Computed values

| compound | symmetry | system | theory | remark | result | measured |
|---|---|---|---|---|---|---|
| PdPb3 | No. 64 | - | r²SCAN+rVV10 | - | mean atomic volume 25.6 Å^3/atom | - |
| RbPbSnTe2Cl | No. 31 | - | HSE06 | - | calculated E_gap 1.21 eV | - |
| O dopant in Al34Ga14N48 | - | - | VASP (PBEsol, Makov-Payne) | - | (+1/−1) charge transition level (CTL) depth -0.590 eV; U_eff 1.28 eV; optical ionization energy 1.87 eV | - |
| CoIrCl6 | C2/c | - | DD-r²SCANH with spin-orbit coupling | - | calculated E_gap 2.68 eV | - |
| MgInF3 | No. 221 | (211) face | r²SCAN+rVV10 | - | surface energy γ 0.57 J/m^2 | - |
| TiC/HfO2 (1.9 nm)/SiO2 (0.7 nm) with 3 N in the oxygen plane and 4 Al in the contact plane | - | - | PBEsol rigid separation | - | separation work 6.13 J/m^2 | - |
| GaSb, doped with 10^20.37 cm⁻³ Be, grown at 700 °C with anion share 0.6 and 10^−1 bar of hydrogen, annealed at 400 °C | - | - | Our DFT code (r²SCAN) | - | log₁₀ of the free-hole density nh in cm⁻³ 20.37; acceptor ionization energy 0.00997 eV; dopant chemical potential relative to saturation -0.0647 eV | - |
| Pa2Ni6Ir2P | Amm2 | - | r2SCAN | - | formation enthalpy -0.63 eV/atom | - |
| Ni4Sb | C2/c | - | r2SCAN | the magnetic order is undecided | magnetization M 0.00 Bohr magnetons per atom | - |
| SrGaSiH | No. 156 | - | r2SCAN | - | mean atomic volume 18.7 Å^3/atom | volume = 19.00 Å³/atom (diffraction) |
| Pd6SiTe2 | P-62m | - | r2SCAN | - | mean atomic volume 17.2 Å^3/atom | - |
| ilmenite-type sodium metaniobate | - | - | r2SCAN | - | magnetization M 0.00 Bohr magnetons per atom | - |
| AgIO4 | I41/a | - | r²SCAN+rVV10 | - | formation enthalpy -0.18 eV/atom | - |
| CaMgF4 | I41/a | - | r2SCAN | - | density 3.14 g/cm3; decomposition energy (negative if stable) 57 meV/atom; cohesive energy per atom 5.20 eV/atom | - |
| molybdomenite (lead(II) selenite) | - | - | vdW-DF3-opt2 | - | magnetization M 0.00 Bohr magnetons per atom | - |
| LuIn3 | No. 221 | (111) face | PBE | - | vacuum work function 3.95 eV | - |
| Nb3Rh2Bi2 | No. 139 | - | r²SCAN+rVV10 | - | calculated E_gap 0.00 eV | - |
| BaIr2Si2 | No. 139 | - | r2SCAN | - | surface energy of the most stable facet and termination 0.48 J/m^2; work function ϕ of the energetically favoured termination of the easiest-to-form crystal face 2.34 eV | - |
| threefold vacancy beside Ga in ZrO2 at Δμ(O) = −3 eV | - | - | VASP (HSE06 single points, Freysoldt) | - | energy depth of the first captured electron 1.09 eV; relaxation energy of the first added electron 1.17 eV; optical detrapping energy of the first captured electron 2.26 eV; binding energy (BE) 1.14 eV | - |
| Ba2RhI2 | No. 166 | - | vdW-DF3-opt2 | - | formation enthalpy -0.79 eV/atom | - |
| VGa2 | No. 141 | - | r2SCAN | - | formation enthalpy -0.17 eV/atom | - |
| RbLaV2O7 | No. 194 | - | r2SCAN | - | formation enthalpy -2.89 eV/atom | - |
| Ac4Sb3 | I-43d | - | r2SCAN | - | magnetization M 0.00 Bohr magnetons per atom | - |
| Ba3ScTe2Se3 | No. 193 | (10-11) face | r²SCAN+rVV10 | - | surface energy γ 0.65 J/m^2 | - |